First-principles data

Calculations on LiMgPt4 (space group P-6) (under biaxial strain of +3.6% in the (0001) plane) with PBEsol yield a density of electronic states g(E) within roughly 0.2 eV on either side of the Fermi level of 0.538 states/eV per atom, a strain energy per atom of 37.93 meV atom⁻¹ and a ⟨σ∥⟩ (tension positive) of 10.48 GPa.
With B3PW91, we obtain for wurtzite indium monophosphide (under +4.5% shear between [11-20] and [1-100]) a calculated electronic band gap of 1.34 eV. When InP (P63mc) is measured, the band gap is 1.42 eV (nanostructure, 300 K, photoluminescence).
Calculations on InVS2Se2 (space group P-6m2) with PBE yield a calculated electronic band gap of 0.00 eV.
With rev-vdW-DF2, we obtain for Ge2Ga2Se5 (space group P-3m1) an a-axis lattice constant of 3.835 Å, a unit-cell edge length c of 15.71 Å, a crystal density of 5.643 g/cm³ and a ⟨dNN⟩ of 2.654 Å.
With LAK, we obtain for Ba3HfPb2O9 (space group P4/mmm) (remark: doubtful: it includes the strain energy of another functional's geometry) an E_form of -2.56 eV atom⁻¹.
Calculations on zinc blende chromium monoantimonide (space group F-43m) with PBEsol yield a volume per atom of 27.4 Å3/atom. Experiment gives CrSb (P63/mmc) a volume of 19.88 Å³/atom (diffraction).
With r2SCAN, we obtain for wurtzite zinc monosulfide (wurtzite starting geometry) a calculated electronic band gap of 2.79 eV. As measured, ZnS (P63mc) has a band gap of 3.91 eV (2H, 2 K, gap at Gamma).
Calculations on MnFePtNi5 (space group Immm) with r2SCAN yield a density of electronic states g(E) within roughly 0.2 eV on either side of the Fermi level of 0.458 states/eV per atom, a spin polarization around the Fermi energy of -35.72 % and a max. atomic spin moment ms of 3.579 μ_B.
Calculations on PbSi5Ge6 (space group P3m1) (-1% uniaxial deformation along [0001]) with PBE yield a volume per atom of 23.5 Å3/atom.
Calculations on Cs2LiSbBr6 (space group P4/mmm) with SevenNet-0 (machine-learned potential) yield a bulk modulus of 17 GPa.
With r2SCAN, we obtain for Co4HfZrSi4 (space group Cmmm) (remark: doubtful: it includes the strain energy of another functional's geometry) an E_form of -0.73 eV atom⁻¹.
Calculations on B2SbP (space group P-4m2) with PBEsol yield an elastic constant C33 of 258.1 GPa, an elastic constant C44 of 127.5 GPa, a Poisson's ratio νH in the Hill approximation of 0.170, a calculated Vickers hardness (empirical relation) of 16.84 GPa, a longitudinal acoustic velocity (polycrystalline average) of 7.494 km/s and a polycrystalline transverse sound velocity of 4.725 km/s.